Calculated properties

trigonal TiMo₃S₆Te₂ (space group P3m1), (0001) plane strained biaxially by +3%, remaining dimensions unchanged | rVV10 | density of states within about 0.4 eV of the Fermi energy 0.272 states/eV per atom | ΔE vs. the undeformed cell 22.90 meV atom⁻¹ | average in-plane stress (tensile positive) 5.532 GPa
PtIrSi (space group P4/nmm) | vdW-DF-cx (remark: doubtful: it includes the strain energy of another functional's geometry) | E_f -0.45 eV atom⁻¹
VW2CN2 (space group C2) | r2SCAN | d_min(C–first shell) 2.138 Å | longest C–neighbour distance in the first coordination sphere 2.169 Å
Mg2YRu2 (space group I4/mmm) | SevenNet-0 (machine-learned potential) | Voigt–Reuss–Hill shear modulus 22.42 GPa | VRH-averaged elastic modulus E 62.29 GPa | C11 97.17 GPa | C12 77.75 GPa | C13 105.7 GPa | C33 180.3 GPa
cubic Mg₂SiSe₄ (space group Fd3̄m) | HSE06 | calculated min. direct gap 0.943 eV
triclinic C₂ClNO (space group P1̄), at a pressure of 6 GPa | r2SCAN+D3(BJ) | calculated band gap Eg 2.96 eV
NaCl-type calcium selenide | PET-OMat-S (machine-learned potential) | average volume per atom 26.6 Å³ per atom
monoclinic AlGaO₃ | PBEsol | calculated band gap Eg 3.31 eV [measured: AlGaO3 (alloy, R-3c): band gap = 6.45 eV (film, XPS energy-loss onset)]
SrGeAs2O8 (space group C2/m) | CAM-B3LYP (remark: without LO-TO splitting) | highest phonon wavenumber at q = 0 (without LO–TO splitting) 978 cm^-1
hexagonal CaZnGe (space group P6₃/mmc) | HISS | average volume per atom 21.9 Å³ per atom
cubic TiAgIn (space group F4̄3m) | HISS | average volume per atom 20.6 Å³ per atom
tetragonal Mg₂Mn₂SeTe₃ (space group P4̄m2) | r2SCANh (remark: not the ground state) | calculated band gap Eg 2.17 eV